DFT results

crystal; space group; case; lab value; method; remark; result
cesium lead chloride; Pnma; -; density 4.24 g/cm³ (orthorhombic, 298 K), a = 7.914 Å (powder XRD, on the paper's own axes); DFT (PBEsol); -; "mass per unit volume 4.568 g/cm^3; average nearest-neighbor distance 2.945 Å; length of lattice vector a 9.196 Å; b-axis lattice constant 4.407 Å; c-axis length 16.02 Å; average distance from the Cl site to its first coordination shell 2.901 Å"
AuScSe2; I4_1/amd; on the lattice of AgScSe2; -; WC; -; near-Fermi-level density of states (DOS, window half-width ≈ 0.2 eV) 0.257 states/eV per atom
Mo4S6SeTe; P3m1; -; -; DFT-LDA; doubtful: it includes the strain energy of another functional's geometry; ΔH_f -0.91 eV per atom
zinc tin arsenide; R3m; -; -; DFT-LDA; doubtful; near-Fermi-level density of states (DOS, window half-width ≈ 0.2 eV) 0.068 states/eV per atom
ordered Cd0.5Zn0.5S; P3m1; P3m1 order with 12% unlike pairs; -; DFT (PBEsol); doubtful: it includes the strain energy of another functional's geometry; ΔH_f -0.68 eV per atom
As3B3GaSb; R3m; -; -; DFT (PBEsol); -; volume per atom 16.9 Å³/atom
In3GaAl2N6; Cm; -; -; MACE-MPA-0 (machine-learned potential); -; volume per atom 13.3 Å³/atom
GaN3Sc2; P-3m1; -; -; DFT (PBE); -; lowest optical phonon frequency at Γ (imaginary shown as negative) 109.1 cm-1
hexagonal cesium magnesium chloride; -; +1% biaxial strain in the (0001) plane; -; PET-OMat-S+D3(BJ) (machine-learned potential); -; "strain energy per atom 0.674 meV per atom; direction-averaged in-plane stress σ_ip (positive for tension) 0.377 GPa"
Nb4OP2; P-6m2; -; -; rSCAN; -; near-Fermi-level density of states (DOS, window half-width ≈ 0.2 eV) 0.441 states/eV per atom
C2ScTa; R-3m; -; -; DFT (PBE); -; near-Fermi-level density of states (DOS, window half-width ≈ 0.2 eV) 0.145 states/eV per atom
ordered Ge0.7Si0.3; R3m; -; -; PET-OMat-S (machine-learned potential); -; lowest optical phonon frequency at Γ (imaginary shown as negative) 49.05 cm-1
HfO3Zn; R32; -; -; SevenNet-l3i5 (machine-learned potential); -; volume per atom 12.0 Å³/atom
ScBa2NbO6; P4/mmm; +1.6% biaxial strain in the (001) plane; -; DFT (PBE); -; "strain energy per atom 6.865 meV per atom; direction-averaged in-plane stress σ_ip (positive for tension) 4.665 GPa"
Ge6SSe2Te3; C2/m; at 6 GPa; -; DFT (PBE); -; "length of lattice vector a 6.907 Å; b-axis lattice constant 11.96 Å; c-axis length 6.863 Å; mass per unit volume 6.272 g/cm^3; average nearest-neighbor distance 2.750 Å; smallest first-neighbour distance of selenium 2.756 Å"
Ga2CS; P3m1; on the lattice of Al2CS; -; DFT-LDA; -; "lowest optical phonon frequency at Γ (imaginary shown as negative) 99.22 cm-1; mean clamped-ion dielectric constant 8.180; directionally averaged long-wavelength refractive index 2.860"
bismuth antimonide; P4/mmm; started as P4/mmm; -; PET-OMat-S (machine-learned potential); -; ΔH_f 0.08 eV per atom
Ba2ZrFeO6; Fm-3m; at 12 GPa; -; DFT (PBE); doubtful; volume per atom 12.4 Å³/atom
MgSSeZn; P3m1; +1.6% uniaxial strain along [0001], other dimensions held; -; PBEsol+SOC; -; theoretical bandgap 1.62 eV
Ba2ZrHfO6; P4/mmm; -; -; DFT (PBE); -; ΔH_f -3.34 eV per atom
cadmium gallate; Cc; on the lattice of PbGa2O4; unstrained CdGa2O4 (Fd-3m): band gap 3.5 eV (powder, diffuse reflectance); DFT-LDA; -; theoretical bandgap 1.21 eV
GeSiN2O; P1; P1 order with 52% unlike pairs; -; SevenNet-0 (machine-learned potential); -; volume per atom 13.2 Å³/atom
Mg4O8SiSn; F-43m; -; -; HSE06@PBE; -; theoretical smallest valence-to-conduction band gap at the same k-point 4.764 eV
Ge5Si3; P3m1; -2.4% uniaxial strain along [11-20]; -; CHGNet 0.3.0 (machine-learned potential); -; volume per atom 22.4 Å³/atom
HfN8Si5; F-43m; -; -; GFN1-xTB (tight binding); -; theoretical bandgap 2.35 eV
NbS5Ta; Amm2; -; -; r2SCAN meta-GGA; -; near-Fermi-level density of states (DOS, window half-width ≈ 0.2 eV) 0.504 states/eV per atom
WP2; Cmc21; -1% uniaxial strain along [010]; -; DFT (PBE); -; "near-Fermi-level density of states (DOS, window half-width ≈ 0.2 eV) 0.181 states/eV per atom; strain energy per atom 1.778 meV per atom; longitudinal stress in uniaxial tension (+) or compression (−) -3.809 GPa"
CoFe6Pd; Amm2; -; -; EAM (force field); -; lowest optical phonon frequency at Γ (imaginary shown as negative) 101.1 cm-1
ordered Ga0.8Al0.2N; R-3m; on the lattice of Sc4AlN5; Ga0.8Al0.2N (alloy, P63mc): band gap 3.81 eV (film, photoluminescence peak); r2SCAN meta-GGA; -; theoretical smallest valence-to-conduction band gap at the same k-point 1.188 eV
fcc copper; -; -; shear modulus 48.3 GPa (293 K, isotropic aggregate), Young's modulus 120 GPa (293 K, soft), C11 168 GPa (single crystal, 300 K), C12 121.4 GPa (fcc); DFT (PBEsol); -; "near-Fermi-level density of states (DOS, window half-width ≈ 0.2 eV) 0.298 states/eV per atom; avg. Fermi velocity v_F 10.94 10⁵ m/s; Hill-averaged shear modulus G_H 58.56 GPa; polycrystalline Young's modulus (Hill) 157.2 GPa; elastic modulus C11 205.7 GPa; elastic modulus C12 146.1 GPa"
ordered Si0.25Ge0.75O2; C2; -1.6% biaxial strain in the (010) plane; -; GLLB-SC; -; hole eff. mass (directional harmonic avg.) 3.006 m_0
BN; F-43m; +1% biaxial strain in the (001) plane; BN (hexagonal layered, P63/mmc): smallest direct gap 6.36 eV (film, 300 K, photocurrent excitation spectroscopy); mBJ; -; theoretical smallest valence-to-conduction band gap at the same k-point 10.04 eV